First-principles data

| Crystal | Symmetry | Case | measured | Functional | Remark | Refr. index | Birefringence Δn |
|---|---|---|---|---|---|---|---|
| orthorhombic CuGeO3 | - | - | - | DFT-LDA | of the electrons alone, at long wavelengths | 2.77 | 1.32 |
| Ca2ZnSi2O7 | P-421m | - | refractive index 1.6735 (at 589 nm, middle principal value) | RPBE | of the electrons alone, at long wavelengths | 1.73 | 0.0103 |
| Ta2NiO6 | P42/mnm | - | - | DFT-LDA | of the electrons alone, at long wavelengths | 2.83 | 0.0770 |
| cadmoselite (CdSe) | - | - | refractive index 2.65 (at 589 nm), size of the birefringence 0.019 (wurtzite, single crystal) | PBE0 | of the electrons alone, at long wavelengths | 2.43 | 0.0154 |
| phenacite (Be2SiO4) | - | - | refractive index 1.65 (phenacite, at 589 nm, birefringent), size of the birefringence 0.016 (phenakite, single crystal, at 589 nm) | DFT (PBEsol) | of the electrons alone, at long wavelengths | 1.71 | 0.0152 |
| PrScO3 | Pnma | on the r2SCAN structure | PrScO3 (Pnma): refractive index 2.15 (film, at 400 nm, ellipsometry) | r2SCAN with independent particles and HSE06's gap, at long wavelengths | - | 2.04 | 0.0452 |
| LiIO3 | P63 | on the r2SCAN structure | refractive index 1.883 (hexagonal, at 633 nm), size of the birefringence 0.15 (α, single crystal, approximate, no - ne) | r2SCAN with independent particles and HSE06's gap, at long wavelengths | - | 1.92 | 0.209 |
| danburite (CaSi2B2O8) | - | geometry optimized at the r²SCAN-D4 level | refractive index 1.633 (danburite, at 589 nm), size of the birefringence 0.006 (danburite, single crystal, at 589 nm) | r2SCAN meta-GGA | of the electrons alone, at long wavelengths | 1.65 | 0.00448 |
| scheelite-type MoSrO4 | I41/a | - | refractive index 1.94 (scheelite, single crystal) | B3LYP | of the electrons alone, at long wavelengths | 1.80 | 0.00348 |
| chalcopyrite CdSiAs2 | - | - | - | revPBE+D3 | of the electrons alone, at long wavelengths | 3.57 | 0.0216 |
| 1T-ZrS2 | - | at the r2SCAN+rVV10 geometry | refractive index 1.74 (at 589 nm, least principal value) | r2SCAN+rVV10 with independent particles and G0W0's gap, at 589 nm | - | 3.14 | 0.495 |
| ZnBaF4 | Cmc21 | - | refractive index 1.499 (at 1060 nm, least principal value) | HSE06 hybrid DFT | of the electrons alone, at long wavelengths | 1.51 | 0.0320 |
| alpha-Bi2O5Se | Aem2 | - | - | r2SCAN meta-GGA | of the electrons alone, at long wavelengths | 2.16 | 0.134 |
| tetragonal scheelite VBiO4 | - | - | VBiO4 (phase not stated): refractive index 2.45 (at 670 nm, mean index) | PBE+U | of the electrons alone, at long wavelengths | 2.63 | 0.209 |
| orthorhombic FeErO3 | - | - | - | revPBE | of the electrons alone, at long wavelengths | 3.23 | 0.185 |
| CaTa4O11 | P6322 | - | - | r2SCAN meta-GGA | of the electrons alone, at long wavelengths | 2.18 | 0.0569 |